With r²SCAN, we obtain for B19 IrMo (-1% uniaxial strain along [001]) a longest distance from Ir to its first shell of neighbours of 2.780 Å and a mean transverse strain of 0.237 %.
With HSE06, we obtain for Al₄GaPSb₄ [R3m, #160] (+2% biaxial strain in the (0001) plane) a calculated band gap of 0.70 eV.
Calculations on RhRuZrSc [F4̄3m, #216] with PBEsol (remark: doubtful) yield a mean Fermi velocity of 4.033 10⁵ m/s.
Calculations on GaIn₂BSb₂P₂ [Pmm2, #25] with r²SCAN yield a density of states within about 0.2 eV of the Fermi level of 0.133 states/eV per atom.
Calculations on PtTe₂ [P3̄m1, #164] (-0.5% uniaxial strain along [11-20]) with r²SCAN+SOC yield a volume of 26.3 Å³/atom. In the lab, unstrained PtTe2 (P-3m1) shows a volume of 24.43 Å³/atom (diffraction).
With HSEsol+SOC, we obtain for AgPt [P4/nmm] (4 + 4 superlattice) a density of states within about 0.4 eV of the Fermi level of 0.571 states/eV per atom.
Calculations on Al₆VHf [P4/mmm, #123] with PET-MAD-S 1.6 (machine-learned potential) yield an elastic constant C44 of 102.4 GPa, a Poisson's ratio (Hill average) of 0.167, a longitudinal speed of sound in a polycrystal of 6.991 km/s, a transverse speed of sound in a polycrystal of 4.419 km/s and an elastic Debye temperature of 577.8 K.
Calculations on FeLaGe₃ [I4mm, #107] (-1.5% biaxial strain in the (001) plane) with HSE06 (remark: without LO-TO splitting) yield a top optical phonon of 323 cm-1.
With PBEsol+DMFT, we obtain for LuCu2O4 [I41/a] a largest lasting moment of a d shell in the paramagnet of 0.325 μB, a largest instantaneous moment of a d shell of 0.862 μB and a mass enhancement of the quasiparticles of 2.069.
Calculations on Bi₄Al₂Ga₃Sb [P1, #1] with LDA yield an energy of formation of -0.02 eV/atom.
With PBE0, we obtain for Pt₂P₃N [P2₁, #4] (-4.5% uniaxial strain along [010]) a calculated band gap of 1.39 eV.
With PBEsol, we obtain for Si3Ge7 [R3m] (+2% biaxial strain in the (0001) plane) a volume of 22.6 Å³/atom.
Calculations on BaZn3O4 [Cmmm] with HSE06 yield a calculated band gap of 1.69 eV.
With GFN1-xTB (tight binding), we obtain for CaPb₃Te₄ [Cmmm, #65] a shear modulus (Hill average) of 46.88 GPa, a Young's modulus (Hill average) of 119.0 GPa, a Poisson's ratio (Hill average) of 0.270, a longitudinal speed of sound in a polycrystal of 4.197 km/s, a transverse speed of sound in a polycrystal of 2.357 km/s and an elastic Debye temperature of 254.7 K.
With BLYP, we obtain for RhLaSi [P4/nmm, #129] a volume of 22.9 Å³/atom.
Calculations on HfV2WO10 [P4] with PBEsol+U (remark: doubtful) yield a hole mass (harmonic mean over directions) of 0.591 m_e.